Benchmark for cubic perovskite CsPbCl3

Transverse speed of sound
- experiment: 1.166 km/s (cubic perovskite, single crystal, 323 K, isotropic Hill average from single-crystal elastic constants, ultrasonic pulse)
- calculated, RPBE: 1.533 km/s
- calculated, DFT-LDA: 1.563 km/s
- calculated, MS2: 1.594 km/s
- calculated, r²SCAN+D3(BJ): 1.624 km/s
- calculated, PET-OMAD-S (machine-learned potential): 1.538 km/s
- calculated, MACE-MPA-0 (machine-learned potential): 1.591 km/s
- calculated, r2SCAN meta-GGA: 1.609 km/s
- calculated, DFT (PBE): 1.544 km/s
- calculated, vdW-DF2: 1.667 km/s
- calculated, DFT (PBEsol): 1.549 km/s
- calculated, PBE+D3(BJ): 1.618 km/s
- calculated, PET-OMAD-S+D3(BJ) (machine-learned potential): 1.513 km/s
- calculated, SCAN: 1.637 km/s
- calculated, PBE+D3: 1.731 km/s

C44
- experiment: 5.04 GPa (by ultrasound)
- calculated, r2SCAN meta-GGA: 5.4 GPa
- calculated, r²SCAN0: 5.5 GPa
- calculated, HSE06 hybrid DFT: 5.4 GPa
- calculated, PBE0: 5.4 GPa
- calculated, PET-OMAD-S+D3(BJ) (machine-learned potential): 3.8 GPa
- calculated, DFT (PBE): 5.16 GPa
- calculated, r²SCAN+D3(BJ): 5.41 GPa
- calculated, optB86b-vdW: 5.3 GPa
- calculated, DFT-LDA: 4.33 GPa
- calculated, DFT (PBEsol): 4.72 GPa
- calculated, AM05: 5.2 GPa
- calculated, HSE06+D3: 5.4 GPa
- calculated, B3LYP: 5.4 GPa
- calculated, rev-vdW-DF2: 5.1 GPa

Volume
- experiment: 35.22 Å³/atom (diffraction)
- calculated, DFT (PBEsol): 35.41 Å³/atom
- calculated, HSE06 hybrid DFT: 37.06 Å³/atom
- calculated, SevenNet-l3i5 (machine-learned potential): 37.78 Å³/atom
- calculated, SCAN: 35.91 Å³/atom
- calculated, r2SCAN meta-GGA: 36.53 Å³/atom
- calculated, rev-vdW-DF2: 36.19 Å³/atom
- calculated, PBEsol+D3(BJ): 34.74 Å³/atom
- calculated, DFT (PBE): 37.66 Å³/atom
- calculated, PBE0: 37.14 Å³/atom
- calculated, optB88-vdW: 36.3 Å³/atom
- calculated, rVV10: 36.57 Å³/atom
- calculated, revPBE+D3: 37.14 Å³/atom
- calculated, MS2: 36.24 Å³/atom
- calculated, DFT-LDA: 33.53 Å³/atom